How well do first-principles methods describe C12H10O2 (P-1)?

Volume: calculated: r²SCAN+rVV10 8.55 Å³/atom | expt.: 9.16 Å³/atom (298 K, diffraction)